Computed values

## Mg₈S₃Se₃Te₂ (space group P3m1)
LDA results
density: 3.186 g/cm³
mean distance to the nearest neighbour: 2.502 Å
lattice constant a: 4.172 Å
lattice constant c: 27.06 Å
mean distance from the Mg site to its 4 nearest neighbours: 2.555 Å

## VNbO₄ (space group P2₁/c), NSP calculation
PBEsol results
density of states within about 0.4 eV of the Fermi level: 0.745 states/eV per atom

## GaAl (space group R-3m)
PBE+D4 results
remark: doubtful: the k-mesh, or the interpolation on it, may be too coarse; without LO-TO splitting
highest zone-center phonon: 276 cm-1

## AgLi₅AlSn (space group R3m), -0.8% axial strain in the [0001] direction
PBEsol results
lattice constant a: 4.553 Å
lattice constant c: 22.07 Å
density: 3.624 g/cm³
mean distance to the nearest neighbour: 2.710 Å
shortest distance from Al to its first shell of neighbours: 2.618 Å
longest distance from Al to its first shell of neighbours: 2.793 Å

## TiSnS4 (space group I-4)
PBEsol results
remark: without LO-TO splitting
highest zone-center phonon: 425 cm-1

## CaZnO2 (space group P-4m2)
PBEsol results
volume: 12.9 Å³/atom

## AgVF5 (space group Pnma)
PBE+U results
formation energy: -2.55 eV/atom

## trinickel boride (Ni₃B) (space group Pnma)
PET-OMat-S (machine-learned potential) results
volume: 9.4 Å³/atom
expt.: volume = 9.48 Å³/atom (293 K, diffraction)

## ScInAlN₃ (space group Cm), -3.6% isotropic strain within the (001) plane
PBEsol results
longest distance from N to its first shell of neighbours: 2.165 Å
strain normal to the (001) plane: 3.745 %

## Hf₃ZrO₈ (space group P-42m), -2.4% isotropic strain within the (001) plane
PBEsol results
lowest optical phonon at the zone centre (negative if imaginary): 90.34 cm⁻¹

## CdSiNSb (space group P3m1), +1.5% axial strain in the [1-100] direction
PW91 results
calculated band gap: 0.00 eV

## CdZn₉ (space group Amm2)
SevenNet-0 (machine-learned potential) results
remark: doubtful: it relaxed to a cell whose proportions differ from the given one's by over 8%; without LO-TO splitting
highest zone-center phonon: 169 cm-1